r2SCAN+rVV10 run on rhombohedral graphite (carbon) (space group R-3m), +2% isotropic strain within the (0001) plane finished: frequency of the lowest Γ-point optical mode (negative values denote imaginary frequencies) = 875.2 1/cm
HSE06@PBE run on B6N5P (space group P-62m), at 6 GPa finished: computed min. direct gap = 1.168 eV
SCAN run on ordered TaSi1.5Ge1.5C (space group R3m) finished: electronic density of states near the Fermi level (within about 0.2 eV) = 0.495 states/eV per atom
DFT (LDA) run on Co4Nb3Ti (space group P4/mmm) finished: electronic density of states near the Fermi level (within about 0.2 eV) = 1.653 states/eV per atom, spin polarisation near the Fermi level = -5.85 %, highest spin moment of any atom = 0.191 μ_B
DFT (r2SCAN) run on RhRu5NbTa (space group Pmm2) finished: electronic density of states near the Fermi level (within about 0.2 eV) = 1.045 states/eV per atom
PBE+U run on IrMnBa3O6 (space group R-3c) finished: V/N = 15.9 Å^3/atom
DFT (LDA) run on SnVS2Se2 (space group P3m1), -1.6% isotropic strain within the (0001) plane finished: net magnetic moment μ = 0.16 μ_B/atom
DFT-PBEsol run on Na2ZnBr4 (space group Pnma), +1.6% biaxial strain in the (001) plane, other dimensions held finished: hole effective mass (harmonic mean over directions) = 1.121 mₑ, ΔE vs. the undeformed cell = 0.863 meV per atom, average in-plane stress (tensile positive) = 0.449 GPa
DFT (r2SCAN) run on Al2TaTi (space group C2/m), -0.75% uniaxial strain parallel to [010] finished: cell parameter a = 11.96 angstrom, lattice constant b = 3.965 angstrom, c = 9.122 angstrom, crystal density = 7.239 g/cm³, nearest-neighbor distance averaged over all atoms = 2.806 angstrom, shortest Ta–neighbor distance in the first coordination shell = 2.804 angstrom
PET-OMat-S+D3(BJ) (machine-learned potential) run on tetragonal lanthanum oxychloride (space group P4/nmm) (remark: without LO-TO splitting) finished: highest optical phonon frequency at Γ = 456 1/cm
DFT (LDA) run on AlAuBi2Se5 (space group P3m1) (remark: doubtful) finished: electronic density of states near the Fermi level (within about 0.2 eV) = 0.170 states/eV per atom
revPBE run on Ge2SbGaTe5 (space group P3m1), -1.5% isotropic strain within the (0001) plane finished: electronic density of states near the Fermi level (within about 0.2 eV) = 0.318 states/eV per atom
DFT (LDA) run on GaScYN3 (space group Imm2) finished: computed electronic band gap = 0.82 eV
DFT (r2SCAN) run on ordered In0.75Ga0.25Te (space group I422) finished: computed electronic band gap = 0.00 eV
DFT-PBEsol run on BaAlSiH (space group P3m1), -2.4% biaxial strain in the (0001) plane finished: cell parameter a = 4.196 angstrom, c = 5.176 angstrom, crystal density = 4.069 g/cm³, nearest-neighbor distance averaged over all atoms = 2.114 angstrom, shortest H–neighbor distance in the first coordination shell = 1.746 angstrom, maximum first-shell bond length around hydrogen = 1.746 angstrom; vs measured: unstrained BaAlSiH (P3m1): a = 4.309 Å (powder)
PBE+D3(BJ) run on SnMg2Se3 (space group Immm), keeping the Mg2SnS3 lattice finished: computed min. direct gap = 0.806 eV
MACE-MPA-0 (machine-learned potential) run on KCu4Se3 (space group P4/mmm) finished: V/N = 20.4 Å^3/atom
DFT (r2SCAN) run on CrNbO4 (space group Cmcm) (remark: not the ground state) finished: V/N = 12.6 Å^3/atom
DFT-PBEsol run on SbFeO3 (space group R3c) finished: formation enthalpy = -1.30 eV atom⁻¹
GFN1-xTB (tight binding) run on brookite (titanium dioxide), -3% isotropic strain within the (001) plane finished: V/N = 9.2 Å^3/atom; vs measured: unstrained TiO2 (Pbca): volume 10.72 Å³/atom (diffraction)
DFT-PBE run on HfTiCN (space group P4/mmm), -1.6% isotropic strain within the (100) plane finished: electronic density of states near the Fermi level (within about 0.2 eV) = 0.303 states/eV per atom, mean Fermi speed = 6.560 10⁵ m/s, ΔE vs. the undeformed cell = 10.96 meV per atom, average in-plane stress (tensile positive) = -9.972 GPa
PBE+D3(BJ) run on ordered W0.75Mo0.25Se2 (space group Pmm2), +1.5% isotropic strain within the (010) plane finished: computed electronic band gap = 0.77 eV
PBE0@PBE run on LaKTe2 (space group R-3m), -3% strain along [1-100], no Poisson relaxation finished: computed min. direct gap = 3.316 eV
LDA (VWN) run on SbTe (space group Fm-3m) (remark: doubtful: it includes the strain energy of another functional's geometry) finished: energy relative to the P-3m1 phase = 102.1 meV per atom